rhombohedral magnesium silver germanide Mg4Ag3Ge (R-3m, #166)
functional: PET-MAD-S 1.6 (machine-learned potential)
remark: without LO-TO splitting
top zone-centre optical mode: 235 cm-1

tetragonal ordered Mg0.25Zn0.75Co (P4/mmm, #123)
functional: GGA-PBEsol
density of states within about 0.2 eV of the Fermi energy: 1.490 states/eV per atom
spin polarization near E_F: -77.03 %
largest local spin magnetic moment μ_spin: 1.206 μ_B

Mg3HgZn2S6 (P1), P1 order with 50% unlike pairs
functional: r²SCAN
remark: doubtful: it includes the strain energy of another functional's geometry
total energy with respect to the Cm configuration with 33% unlike-atom pairs: -0.987 meV per atom

tetragonal intermetallic Fe4IrPd3 (P4/mmm, #123)
functional: PET-OMat-S (machine-learned potential)
remark: without LO-TO splitting
top zone-centre optical mode: 250 cm-1

trigonal Hf2NbSe3Te3 (P3m1, #156), +1% biaxial strain in the (0001) plane
functional: r²SCAN+rVV10
density of states within about 0.2 eV of the Fermi energy: 0.427 states/eV per atom
elastic strain energy: 2.068 meV per atom
average in-plane stress (σ_xx + σ_yy)/2 (tensile > 0): 1.129 GPa

rhombohedral LaAsO3 (R3m, #160), on the lattice of LuAsO3
functional: PBEsol0+SOC
calculated lowest direct band-gap energy E_dir: 5.537 eV
C11: 167.4 GPa
C12: 278.3 GPa
C13: 122.1 GPa
C33: 12.25 GPa
C44: -11.78 GPa

rhombohedral scandium carbide Sc3C2 (R-3m, #166)
functional: MACE-MPA-0 (machine-learned potential)
volume: 16.6 Å3/atom

trigonal lanthanum rhodium oxide LaRh2O6 (P-31m, #162), -2.4% biaxial strain in the (10-10) plane
functional: r²SCAN
volume: 13.0 Å3/atom

rhombohedral CdBe4SSe4 (R3m, #160)
functional: PET-OMat-S (machine-learned potential)
G_VRH: 37.98 GPa
polycrystalline Young's modulus (Hill): 95.42 GPa
C11: 114.2 GPa
C12: 34.14 GPa
C13: 34.79 GPa
C33: 157.2 GPa

Ti2GaC MAX phase (P63/mmc), +1.2% uniaxial strain along [0001]
functional: PET-OMAD-S (machine-learned potential)
volume: 13.4 Å3/atom

monoclinic intermetallic Co3AlNi4 (P2/m, #10)
functional: GGA-PBEsol
net magnetization: 0.75 μ_B/atom

monoclinic SiO2 (P2_1/c, #14), -2.25% biaxial strain in the (100) plane, other dimensions held
functional: r²SCAN
CBM effective mass: 0.56 mₑ
measured: SiO2 (amorphous): electron mass 0.5 m_e (film, tunnelling effective mass, thermally grown thin oxide, Fowler-Nordheim tunnelling)

WPt6Zn (P4/mmm)
functional: SCAN
density of states within about 0.2 eV of the Fermi energy: 0.513 states/eV per atom

hexagonal uranium platinum boride UPt4B (P6/mmm, #191)
functional: HSE
calculated bandgap energy: 0.00 eV

orthorhombic magnesium manganese selenide Mg2MnSe3 (Imm2, #44), at 2 GPa
functional: HSE
largest local spin magnetic moment μ_spin: 4.455 μ_B

orthorhombic ordered AlAs0.8Sb0.2 (Imm2, #44), +3.6% biaxial strain in the (001) plane, other dimensions held
functional: GFN1-xTB (tight binding)
elastic strain energy: 23.56 meV per atom
average in-plane stress (σ_xx + σ_yy)/2 (tensile > 0): 4.263 GPa

orthorhombic In2BiSbO8 (Immm, #71)
functional: MACE-MPA-0 (machine-learned potential)
formation enthalpy: -1.48 eV per atom

rhombohedral zirconium tin nitride ZrSn5N8 (R-3m, #166)
functional: PET-OMat-S (machine-learned potential)
wavenumber of the lowest-lying optical phonon at the Brillouin zone centre (negative if imaginary): 87.66 cm-1

Ga4Al2PSb5 (P3m1), +1.5% uniaxial strain along [1-100]
functional: r²SCAN
a: 4.293 Å
lattice parameter c: 21.03 Å
mass density: 4.858 g/cm³
avg. NN distance r_NN: 2.585 Å
smallest first-neighbour distance of antimony: 2.628 Å
distance from antimony to the furthest atom in its first coordination sphere: 2.686 Å

tetragonal nickel silver selenide Ni5AgSe (P4/mmm, #123)
functional: HSE
volume: 12.6 Å3/atom

hexagonal neptunium chloride NpCl3 (P6_3/m, #176)
functional: GGA-PBEsol
volume: 24.1 Å3/atom
measured: volume 25.36 Å³/atom (diffraction)

tetragonal WO3 (P4/ncc, #130), +1.5% uniaxial strain along [001]
functional: GGA-PBEsol
remark: doubtful
R(589 nm): 28.43 %
n(589 nm): 3.060
optical constant k at λ = 589 nm: 0.787
n(193 nm): 1.318
optical constant k at λ = 193 nm: 1.039
measured: unstrained WO3 (P21/c): refractive index 2.5 (single crystal, 298 K, mean of principal indices, modified Chaulnes method)

Sn2SeTe, sheet, +2.4% biaxial strain in its plane
functional: HSE
CBM depth below vacuum: 3.48 eV

hexagonal intermetallic LaAuPb (P6_3mc, #186)
functional: DFT-LDA
remark: doubtful: it includes the strain energy of another functional's geometry
formation enthalpy: -0.74 eV per atom

tetragonal intermetallic NpAu2Sn2 (I4/mmm, #139)
functional: GGA-PBEsol
remark: not the ground state
formation enthalpy: 0.06 eV per atom

tetragonal copper tantalum fluoride CuTaF6 (P4_2/mcm, #132)
functional: GGA-PBEsol
calculated lowest direct band-gap energy E_dir: 1.345 eV

tetragonal intermetallic V4Fe5Ga (P4/mmm, #123)
functional: GGA-PBEsol
formation enthalpy: -0.23 eV per atom

monoclinic palladium selenide PdSe2 (C2/m, #12)
functional: BEEF-vdW
density of states within about 0.4 eV of the Fermi energy: 0.405 states/eV per atom

tetragonal intermetallic Zr2Sn (I4/mcm, #140)
functional: DFT-LDA
density of states within about 0.2 eV of the Fermi energy: 0.559 states/eV per atom

triclinic C19Cr2Fe3O19Sb2 (P-1, #2), -3% uniaxial strain along [010]
functional: HSE
calculated lowest direct band-gap energy E_dir: 2.816 eV

trigonal rubidium sodium tantalum sulfide Rb2NaTa3S9 (P-3m1, #164)
functional: AM05
density of states within about 0.4 eV of the Fermi energy: 0.324 states/eV per atom

orthorhombic Sc10Sb3As5Te2 (Amm2, #38)
functional: r²SCAN-L
density of states within about 0.4 eV of the Fermi energy: 0.286 states/eV per atom